First-principles data

With MS0, we obtain for YSc2InN4 (P4mm) (+0.75% biaxial strain in the (001) plane) a volume of 12.8 Å³ per atom.
Calculations on Ra2ErMoO6 (Fm-3m, cubic) with r2SCAN meta-GGA (remark: doubtful: the cell isn't fully relaxed) yield a volume of 15.1 Å³ per atom.
When Cs2PbCl6 (Fm-3m) is measured, the volume is 31.57 Å³/atom (diffraction). Calculations on vacancy-ordered double perovskite caesium hexachloroplumbate(IV) with DFT (PBEsol) yield a volume of 31.2 Å³ per atom.
With DFT (PBEsol), we obtain for Y2ScCu3O6 (C2/m, monoclinic) (remark: doubtful: it relaxed to a cell whose proportions differ from the given one's by over 8%) a volume of 14.2 Å³ per atom.
With PBEsol+D3(BJ), we obtain for MgCd5Te6 (Pm, monoclinic) a volume of 33.4 Å³ per atom.
With rigid-ion Morse (force field), we obtain for MgZn5GeO8 (Immm) a volume of 9.8 Å³ per atom.
Calculations on TiNbSiGe (Pmm2, orthorhombic) with HSE03 (remark: doubtful) yield a volume of 15.7 Å³ per atom.
Calculations on FeIn (P4/mmm, tetragonal) with AM05 yield a volume of 15.6 Å³ per atom.
Calculations on Au2AgAl (P4/mmm, tetragonal) with HSE06 hybrid DFT yield a volume of 16.8 Å³ per atom.
Calculations on Ag2CdGeTe2Se2 (C2, monoclinic) (-0.75% biaxial strain in the (100) plane) with HSE06 hybrid DFT yield a volume of 29.3 Å³ per atom.
Calculations on Ca2CdWO6 (R3) with PET-OMat-S (machine-learned potential) yield a volume of 13.7 Å³ per atom.
Calculations on Cs3Rb3Zn2HgTe3 (Imm2) with DFT (PBEsol) yield a volume of 40.0 Å³ per atom.
Calculations on Mg2CdO3 (Immm, orthorhombic) with MACE-MPA-0 (machine-learned potential) yield a volume of 12.6 Å³ per atom.
In the lab, unstrained ZnS (F-43m) shows a volume of 19.78 Å³/atom (diffraction). With LDA+U, we obtain for zinc blende ZnS (F-43m, cubic) (+2% biaxial strain in the (110) plane) a volume of 18.2 Å³ per atom.
Calculations on CaScLi2Ga2 (P-3m1, trigonal) (+3% biaxial strain in the (0001) plane) with HSE06 hybrid DFT yield a volume of 22.1 Å³ per atom.
Calculations on CsNa2BiBr6 (R3, rhombohedral) with r2SCAN meta-GGA yield a volume of 35.5 Å³ per atom.